Calculated properties

Cd2 Ge1 O4 (space group I4/mmm) was studied in DFT-r2SCAN, where its volume per atom equals 12 A^3/atom. Experiment gives Cd2 Ge1 O4 (Pnma) a volume of 13.54 Å³/atom (diffraction).
Within DFT-r2SCAN, Mg1 Pb4 Te7 Zn2 (space group Imm2) is found to have an enthalpy of formation of -0.4 eV atom⁻¹.
Within DFT (LDA), Fe1 Ga1 Pt2 (space group P4/mmm) (remark: doubtful) is found to have a spin-orbit-induced magnetic anisotropy energy (positive for an easy axis) of 0.533 meV/atom and a magneto-crystalline anisotropy energy (MAE) per volume (positive values favour an easy axis) of 6.274 MJ/m³.
Within DFT-HSE06, Cu1 Pd1 V2 (space group P4/mmm) ([001], [110] shear strain component = +4.5%) is found to have a calculated band gap E$_g$ of 0.0 eV.
Within DFT-PBEsol, Cd1 F4 H2 (space group Fddd) (remark: without LO-TO splitting) is found to have a highest-frequency Γ mode without LO–TO splitting of 1685 cm-1.
Bi1 In1 Zr4 (space group Cmmm) (+3% (100) biaxial strain, out-of-plane dimension fixed) was studied in DFT-PBEsol, where its density of states within about 0.2 eV of the Fermi energy equals 0.803 states/eV per atom, its strain energy equals 27.60 meV/atom and its ⟨σ$_∥$⟩ (tension positive) equals 6.195 GPa.
Al3 As1 In3 N3 P2 (space group P1) was studied in PET-OMat-S (machine-learned potential), where its volume per atom equals 18 A^3/atom.
C$_6$H$_3$Cl$_2$NO$_2$ (space group P2$_1$/m) (pressurized to 2 GPa) was studied in r²SCAN+D3(BJ) (remark: doubtful: two programs disagree under rVV10), where its conduction-band effective mass equals 2.08 m_e.
Within optPBE-vdW, Au3 Ni8 Pd1 (space group P$\bar{6}$m2) is found to have a net magnetic moment μ of 0.3 μ_B/atom.
Au1 Cr1 P1 Pt4 (space group P4/mmm) was studied in DFT-PBEsol (remark: without LO-TO splitting), where its highest-frequency Γ mode without LO–TO splitting equals 352 cm-1.
Fe1 Na1 P1 (space group P4/nmm) (pressurized to 1.5 GPa) was studied in WC, where its density of states within about 0.2 eV of the Fermi energy equals 0.409 states/eV per atom.
HfSeTe (space group Immm) (at 4.5 GPa) was studied in HISS (remark: doubtful), where its calculated band gap E$_g$ equals 0.9 eV.
Within r²SCAN+SOC, double perovskite Ba₂ErNbO₆ is found to have a net magnetic moment μ of 0.3 μ_B/atom.
Ag7 In1 (space group Pmmm) (lattice parameters set to Ag$_7$Al values) was studied in DFT-r2SCAN, where its compression modulus equals 129 GPa.
Ni3Fe (space group I4/mmm) was studied in r²SCAN+rVV10 (remark: doubtful: the average over energy may be far from the value at the Fermi level itself, and can even change the other way), where its density of states within about 0.2 eV of the Fermi energy equals 0.856 states/eV per atom.
C$_{28}$H$_{22}$O$_2$S$_4$ (space group P2$_1$/c) (pressurized to 1 GPa) was studied in optB88-vdW, where its calculated band gap E$_g$ equals 1.1 eV.
Within DFT-r2SCAN, F6 Rb2 Si1 (space group Fm$\bar{3}$m) (remark: doubtful) is found to have a hole effective mass (harmonic mean over directions) of 8.787 m_e.
Ag1 Bi3 S5 (space group C2/m) (+3% (100) biaxial strain, out-of-plane dimension fixed) was studied in DFT-PBEsol, where its strain energy equals 13.77 meV/atom and its ⟨σ$_∥$⟩ (tension positive) equals 2.884 GPa.
C$_{10}$H$_8$Br$_2$F$_2$Sb$_2$Pt (space group P$\bar{1}$) was studied in sX-LDA, where its calculated band gap E$_g$ equals 0.7 eV.
Within DFT-r2SCAN, Ge3 Se2 Te1 (space group P2/m) is found to have a lattice parameter a of 7.029 angstrom, a unit-cell edge length b of 4.061 angstrom, a cell length c of 9.942 angstrom, a density of 5.891 g/cm³, a ⟨d$_{NN}$⟩ of 2.846 angstrom and an angle β between the conventional lattice vectors a and c of 90.05 degrees.
Within DFT-r2SCAN, Cd2 Fe1 Rh4 Zn1 (space group P4/mmm) (remark: not the ground state) is found to have a net magnetic moment μ of 0.6 μ_B/atom.
Within DFT-HSE06, Be2 S4 Te1 Zn3 (space group R3m) is found to have a calculated minimum vertical band gap of 2.374 eV and a median optical transition energy E$_{med}$ of 7.201 eV.
Al1 B1 N2 (space group P3m1) was studied in DFT (LDA), where its compression modulus equals 258 GPa.
Within DFT (LDA), Al2 Bi1 Ir1 O8 (space group Cmmm) is found to have a net magnetic moment μ of 0.0 μ_B/atom.